{"compound": "antiperovskite Sc3SnC", "method": "RPBE", "volume [Å³ per atom]": 19}
{"compound": "intermetallic CoPd2Ni", "space_group": "Pmm2", "method": "EAM (force field)", "volume [Å³ per atom]": 13}
{"compound": "α-aluminium trifluoride", "space_group": "R-3c", "method": "DFT-LDA", "volume [Å³ per atom]": 10, "experimental value": "volume 10.92 Å³/atom (diffraction)"}
{"compound": "NiAl (nickel monoaluminide)", "space_group": "R-3m", "system": "uniaxially strained by +1.6% along [1-100]", "method": "MACE-MPA-0 (machine-learned potential)", "volume [Å³ per atom]": 13, "experimental value": "unstrained NiAl (Pm-3m): volume 11.96 Å³/atom (diffraction)"}
{"compound": "ordered CoGe0.5Si0.5", "space_group": "P2_1", "system": "uniaxially strained by -0.5% along [010]", "method": "GGA-PBE", "volume [Å³ per atom]": 12}
{"compound": "AgIn", "space_group": "P-6m2", "method": "SevenNet-0 (machine-learned potential)", "volume [Å³ per atom]": 22}
{"compound": "calcium cadmium mercury sulfide CaCdHg6S8", "space_group": "P-42m", "method": "GGA-PBE", "volume [Å³ per atom]": 27}
{"compound": "Ag2VAlO4", "space_group": "Imma", "method": "PBE+U", "volume [Å³ per atom]": 11}
{"compound": "ordered Sn0.2Si0.8", "space_group": "R3m", "method": "r²SCAN", "volume [Å³ per atom]": 23}
{"compound": "PbSi5C6", "space_group": "P3m1", "method": "GGA-PBEsol", "volume [Å³ per atom]": 11}
{"compound": "ordered In0.5Ga0.5S0.25Se0.75", "space_group": "R3m", "method": "PBE+D3(BJ)", "volume [Å³ per atom]": 26}
{"compound": "zirconium tantalum niobium nitride ZrTaNb4N6", "space_group": "P3m1", "system": "+1.5% isotropic strain within the (0001) plane", "method": "GGA-PBEsol", "volume [Å³ per atom]": 11}